Formula & Space group & Case & observed & Functional & Remark & Highest Γ-point phonon frequency [1/cm] \\
\hline
tetragonal SrWO₄ & - & - & highest zone-centre phonon = 921 cm⁻¹ (room-temperature Raman scattering) & GGA-PBEsol & without LO-TO splitting & 915 \\
POF & P2₁ & - & - & PET-OMat-S+D3(BJ) (machine-learned potential) & without LO-TO splitting & 912 \\
ordered Sr₀.₅Ca₀.₅HfN₂ & P4mm & - & - & r2SCAN+D3(BJ) & without LO-TO splitting & 763 \\
Hf₇Ir & I4/mmm & - & - & PET-OMat-S (machine-learned potential) & without LO-TO splitting & 152 \\
InGa2Te2Se & Cm & -1.5% biaxial strain in the (001) plane & - & rVV10 & without LO-TO splitting & 261 \\
HfAgCu & I4mm & - & - & SevenNet-l3i5 (machine-learned potential) & without LO-TO splitting & 181 \\
ordered GaP₀.₂As₀.₆Sb₀.₂ & R3m & uniaxial strain ∥ [11-20]: +2.25% & - & GFN1-xTB (tight binding) & without LO-TO splitting & 312 \\
CaZn₄Te₅ & I-4m2 & - & - & LDA & without LO-TO splitting & 255 \\
SrMgGa₄ & P6/mmm & - & - & PET-MAD-S 1.6 (machine-learned potential) & without LO-TO splitting & 212 \\
MgSe & R3m & - & - & GGA-PBEsol & without LO-TO splitting & 320 \\
MgHgZnSe₃ & P3m1 & -3% isotropic strain within the (11-20) plane & - & r²SCAN & without LO-TO splitting & 307 \\
ScPt₂Ga & P4/mmm & - & - & HSE & without LO-TO splitting & 307 \\
Hf4S5Te3 & Pm & +1.6% uniaxial strain along [100] & - & r2SCAN+D3(BJ) & without LO-TO splitting & 315 \\
Si₅C & P3m1 & biaxially strained by +1.6% in the (0001) plane, cell otherwise fixed & - & MACE-MPA-0 (machine-learned potential) & without LO-TO splitting & 623 \\
ZrTaAl4 & F-43m & - & - & PET-MAD-S 1.6 (machine-learned potential) & without LO-TO splitting & 538 \\
Hf₄RhZn & P4/mmm & +2% isotropic strain within the (001) plane & - & MACE-MPA-0 (machine-learned potential) & without LO-TO splitting & 155 \\